DFT results

monoclinic Sn3AlInN4 [Pm, No. 6]; r2SCAN+rVV10; volume per atom 19 Å³ per atom
Sr2NbMoO6 [P21/c]; HSE06; volume per atom 13 Å³ per atom
cubic SnGaAg [F-43m, No. 216], no spin; r2SCAN+rVV10; volume per atom 22 Å³ per atom
orthorhombic Pb2HgLi [Pmmm, No. 47]; r2SCAN; volume per atom 26 Å³ per atom
monoclinic RuAu2O6 [P2_1/c, No. 14]; r2SCAN+rVV10; volume per atom 12 Å³ per atom
orthorhombic SnNi9 [Cmmm, No. 65]; r2SCAN; volume per atom 11 Å³ per atom
rhombohedral Mn3Ti2Zr3 [R3m, No. 160]; r2SCAN; volume per atom 18 Å³ per atom
orthorhombic InAgSe2 [Pna2_1, No. 33]; r2SCAN+rVV10; volume per atom 28 Å³ per atom; vs experiment: InAgSe2 (I-42d): volume 27.00 Å³/atom (diffraction)
cubic NiCs2F6 [Fm-3m, No. 225]; HSE06; volume per atom 20 Å³ per atom
monoclinic Nb8C [P2_1/m, No. 11]; r2SCAN; volume per atom 17 Å³ per atom
orthorhombic VZrTe4 [Pnma, No. 62]; r2SCAN+rVV10; volume per atom 28 Å³ per atom
AgTaS3 [P-1]; r2SCAN; volume per atom 22 Å³ per atom; vs experiment: AgTaS3 (Cmc21): volume 18.39 Å³/atom (diffraction)
NaInS2 [I-42d]; r2SCAN+rVV10; volume per atom 26 Å³ per atom; vs experiment: NaInS2 (R-3m): volume 20.76 Å³/atom (diffraction)
TeS2 [P21/c], no spin; r2SCAN+rVV10; volume per atom 26 Å³ per atom
trigonal Ti3ScSb4 [P-3m1, No. 164]; r2SCAN+rVV10; volume per atom 23 Å³ per atom
SbF3 [R3m]; r2SCAN+rVV10; volume per atom 16 Å³ per atom; vs experiment: SbF3 (Ama2): volume 16.76 Å³/atom (diffraction)
Cu2RuO3 [C2/m]; r2SCAN; volume per atom 11 Å³ per atom
monoclinic SnBaSb2S6 [C2/c, No. 15]; r2SCAN; volume per atom 31 Å³ per atom
cubic Cr2ZnTe4 [Fd-3m, No. 227]; r2SCAN; volume per atom 26 Å³ per atom
tetragonal CuCl2 [I4_1/a, No. 88]; r2SCAN+U; volume per atom 22 Å³ per atom; vs experiment: CuCl2 (C2/m): volume 21.92 Å³/atom (diffraction)
orthorhombic YKGe2 [Cmcm, No. 63], no spin; r2SCAN; volume per atom 28 Å³ per atom
LaZrO2 [P-4m2]; r2SCAN; volume per atom 18 Å³ per atom
orthorhombic CuSiO3 [Pmma, No. 51]; r2SCAN+U; volume per atom 12 Å³ per atom; vs experiment: CuSiO3 (R-3): volume 15.50 Å³/atom (diffraction)
orthorhombic PtZn3O5 [Pmn2_1, No. 31]; r2SCAN; volume per atom 11 Å³ per atom
triclinic HfSbPS6 [P-1, No. 2]; r2SCAN+rVV10; volume per atom 24 Å³ per atom
Lu3Be2Si3 [Cmcm]; r2SCAN; volume per atom 17 Å³ per atom
orthorhombic TaIrO5 [Pnma, No. 62]; r2SCAN+rVV10; volume per atom 10 Å³ per atom
tetragonal WNbGaO6 [P-42_1m, No. 113]; r2SCAN; volume per atom 11 Å³ per atom
trigonal BiSbS [P3m1, No. 156]; r2SCAN+rVV10; volume per atom 29 Å³ per atom
tetragonal Sn2TiAs4 [I4/mmm, No. 139]; r2SCAN+rVV10; volume per atom 22 Å³ per atom
triclinic Y4O5 [P-1, No. 2]; r2SCAN; volume per atom 17 Å³ per atom
monoclinic Al2FeTa [C2/m, No. 12]; r2SCAN; volume per atom 14 Å³ per atom